[r2SCAN] Ru3Pt2 [R3m]: formation energy per atom = -0.01 eV/atom
[r2SCAN+rVV10] C4H2BN [R3m, No. 160]: formation energy per atom = -0.39 eV/atom
[r2SCAN] LiMg4Zn2AlTe8 [I-4m2]: formation energy per atom = -0.84 eV/atom
[r2SCAN] MnFeAl4 [P4/mmm, No. 123]: formation energy per atom = -0.23 eV/atom
[r2SCAN+U] pyrochlore calcium pyroantimonate: formation energy per atom = -2.43 eV/atom
[r2SCAN] FeCoSb [F-43m, No. 216]: formation energy per atom = -0.03 eV/atom
[r2SCAN] Li2SnBr6 [P42/mnm]: formation energy per atom = -1.16 eV/atom
[r2SCAN] alpha-hafnium tungstate: formation energy per atom = -2.68 eV/atom
[r2SCAN] Nb2SiC [P63/mmc, No. 194]: formation energy per atom = -0.61 eV/atom
[r2SCAN] CaRhIn2 [Cmcm]: formation energy per atom = -0.63 eV/atom
[r2SCAN] La4CuSb4 [P-4m2]: formation energy per atom = -1.30 eV/atom
[r2SCAN] Na3W7N12 [P-31m, No. 162]: formation energy per atom = -0.57 eV/atom
[HSEsol] Zn3Ga4Ge6N14 [P3]: formation energy per atom = -0.38 eV/atom
[rev-vdW-DF2] r-boron monosulfide: formation energy per atom = -0.46 eV/atom
[r2SCAN+rVV10] LaIrO3 [Pnma, No. 62]: formation energy per atom = -2.30 eV/atom
[HSE06+D3] LuAlTeS2 [P-3m1, No. 164]: formation energy per atom = -1.47 eV/atom
[r2SCAN+rVV10] Cs2MgBr4 [I4/mmm, No. 139]: formation energy per atom = -1.94 eV/atom
[r2SCAN] Tl4In2Cr3HfTi2Se16 [P-1, No. 2]: formation energy per atom = -0.88 eV/atom
[r2SCAN+rVV10] ZnSi5P [C2/m]: formation energy per atom = -0.08 eV/atom
[PBEsol] YRhAuSi [Cmcm, No. 63]: formation energy per atom = -1.04 eV/atom
[r2SCAN] Sc6Hf2CrC8 [P-31m, No. 162]: formation energy per atom = -0.52 eV/atom
[r2SCAN] Pd5Au4Sn [P4/m, No. 83]: formation energy per atom = -0.25 eV/atom
[r2SCAN] HfW6O12 [R-3, No. 148]: formation energy per atom = -2.14 eV/atom
[r2SCAN+U+rVV10] Zn(NO3)2 [I-42d]: formation energy per atom = -0.63 eV/atom [measured: Zn(NO3)2 (Pa-3): formation enthalpy = -115.12 kcal/mol (298 K)]
[r2SCAN] FeRuRhGe [F-43m]: formation energy per atom = -0.32 eV/atom
[r2SCAN+rVV10] Ba2CaH6 [Pnma, No. 62]: formation energy per atom = -0.65 eV/atom
[r2SCAN+D4] Nb2TeBr3 [P-1]: formation energy per atom = -0.91 eV/atom
[r2SCAN] ordered BeSn0.5Si0.5As2 [I-4, No. 82]: formation energy per atom = -0.26 eV/atom
[r2SCAN] Sb2O5 [Pnma]: formation energy per atom = -1.40 eV/atom [measured: Sb2O5 (C2/c): formation enthalpy = -971.9 kJ/mol (298 K, Barin thermochemical tables)]
[r2SCAN+U] Mn3In3TiSbO12 [R3]: formation energy per atom = -2.13 eV/atom
[r2SCAN+rVV10] Rb3Zr2I7 [Pmma, No. 51]: formation energy per atom = -1.32 eV/atom
[r2SCAN] GdAg15Al7[BO3(OH)](BO4)7 [P1, No. 1]: formation energy per atom = -1.88 eV/atom